Simulation summary

Compound	Symmetry	System	Theory	Remark	Result	experiment
Li7VO6	No. 146	-	PET-OMat-S+D3(BJ) (machine-learned potential)	-	stiffness matrix element C44 78.94 GPa; polycrystalline Poisson's ratio ν (Hill average) 0.261; speed of sound (longitudinal, polycrystalline) 8.241 km s⁻¹; transverse wave speed c_T in a polycrystalline solid 4.688 km s⁻¹; Θ_D (elastic) 762.0 K	-
orthorhombic ZnSiN2	-	-	HSE06	-	a 5.240 Å; length of lattice vector b 6.269 Å; c 5.022 Å; mass density 4.891 g/cm^3; ⟨d_NN⟩ 1.812 Å	a = 5.246, b = 6.28, c = 5.022 Å (powder XRD, on the paper's own axes)
Nb6MgPd3	No. 38	-	r2SCAN	-	Θ_D (elastic) 323.1 K	-
RuPd4IrSi3	No. 38	-	MACE-MPA-0 (machine-learned potential)	-	min. optical phonon freq. at Γ (imag. as negative) 52.52 1/cm	-
MnCoPd2Fe8	No. 107	-	PBEsol+DMFT	-	long-time d-shell moment in the paramagnet (maximum over sites) 3.692 μ_B; largest instantaneous d-electron local moment 3.826 μ_B	-
CdFe3N4	No. 7	-	HSE06	-	calculated bandgap energy 0.00 eV	-
PtCo5Ni4	No. 156	-	SevenNet-0 (machine-learned potential)	-	VRH shear modulus G 74.06 GPa; polycrystalline Young's modulus (Hill) 198.3 GPa; stiffness matrix element C11 324.2 GPa; stiffness matrix element C12 196.7 GPa; stiffness matrix element C13 109.8 GPa; stiffness matrix element C33 364.6 GPa	-
MgTaRuPt	No. 216	-	MACE-MPA-0 (machine-learned potential)	-	min. optical phonon freq. at Γ (imag. as negative) 127.1 1/cm	-
BaAg2MnTe4	No. 23	-	PBEsol+DMFT	-	long-time d-shell moment in the paramagnet (maximum over sites) 4.317 μ_B; largest instantaneous d-electron local moment 4.410 μ_B	-
cubic TlMnCl3	-	-	DD-RSH-CAM	-	net magnetization 0.00 μB/atom	-
Sr2CaMgCl8	No. 65	-	PBEsol	-	average volume per atom 28.4 A^3/atom	-
B11 TiAg	P4/nmm	+1.6% uniaxial strain along [110], other dimensions held	HLE17	doubtful	Fermi velocity averaged over the Fermi surface 2.599 10⁵ m/s	-
KAgCrO4	No. 82	-	SCAN0	-	calculated bandgap energy 4.17 eV	-
ordered Ba0.25Sr0.75S	No. 123	-	SevenNet-l3i5 (machine-learned potential)	-	average volume per atom 29.5 A^3/atom	-
Ba4PtOI2	P2/m	-	PBEsol	-	average volume per atom 33.3 A^3/atom	-
Chevrel-phase NpMo6Se8	-	+1.5% biaxial strain in the (0001) plane	r2SCAN	-	electronic density of states near the Fermi level (within about 0.4 eV) 0.419 states/eV per atom; spin polarisation near the Fermi level 23.39 %; largest on-site spin moment 3.663 μ_B	-
ordered Mg0.5Cd0.5Te	No. 115	-	HSE06	-	calculated direct band gap 2.272 eV; VRH shear modulus G 14.14 GPa; polycrystalline Young's modulus (Hill) 37.79 GPa; stiffness matrix element C11 61.48 GPa; stiffness matrix element C12 21.96 GPa; stiffness matrix element C13 32.61 GPa	-
Hf3ZrO8	P-4m2	-	GLLB-SC	doubtful	reciprocal of the direction-averaged inverse hole effective mass 1.665 m_0	-
Cs2PbF6	No. 225	on the lattice of Cs2SnF6	LDA	-	effective mass of electrons 1.00 m_0	-
SrAuO2	C2/m	-1% uniaxial strain along [010]	r2SCAN	-	average volume per atom 15.8 A^3/atom	-
rock-salt VN	-	at 16 GPa	HSE06	-	calculated bandgap energy 0.00 eV	VN (NaCl type, Fm-3m) at ambient pressure: band gap = 0 eV (a metal, no gap)
Zr4WC4	No. 87	-	PET-OMat-S (machine-learned potential)	-	VRH shear modulus G 134.1 GPa; polycrystalline Young's modulus (Hill) 326.3 GPa; stiffness matrix element C11 391.4 GPa; stiffness matrix element C12 98.87 GPa; stiffness matrix element C13 93.24 GPa; stiffness matrix element C33 373.9 GPa	-
MnNiCl6	No. 162	-	LDA	-	net magnetization 0.62 μB/atom	-
Fe3Co3Ni4	No. 156	-	HSE06	-	electronic density of states near the Fermi level (within about 0.2 eV) 0.432 states/eV per atom; spin polarisation near the Fermi level -54.00 %; largest on-site spin moment 2.996 μ_B	-
LaNi4Sb2	R-3m	-	MACE-MPA-0 (machine-learned potential)	without LO-TO splitting	highest-frequency Γ mode without LO–TO splitting 215 1/cm	-
NbNi7	No. 225	-	LDA (VWN)	-	calculated bandgap energy 0.00 eV	-
C28H16S2	No. 14	at 3 GPa	r2SCAN	-	calculated bandgap energy 1.64 eV	-
CsZnP	No. 187	-1.6% uniaxial strain along [1-100]	HSE06	-	average volume per atom 28.4 A^3/atom	-
Ag2B2S2TeSe	C2	-	PBEsol	-	calculated bandgap energy 0.93 eV	-
ordered Hg0.2Mg0.8S	No. 82	-	HSE06	-	average volume per atom 23.2 A^3/atom	-
Cr4GaTe4Se4	No. 216	-	SevenNet-0 (machine-learned potential)	-	B_0 38 GPa	-
AmBr2	P21/c	-	HSE06	-	largest on-site spin moment 6.916 μ_B	-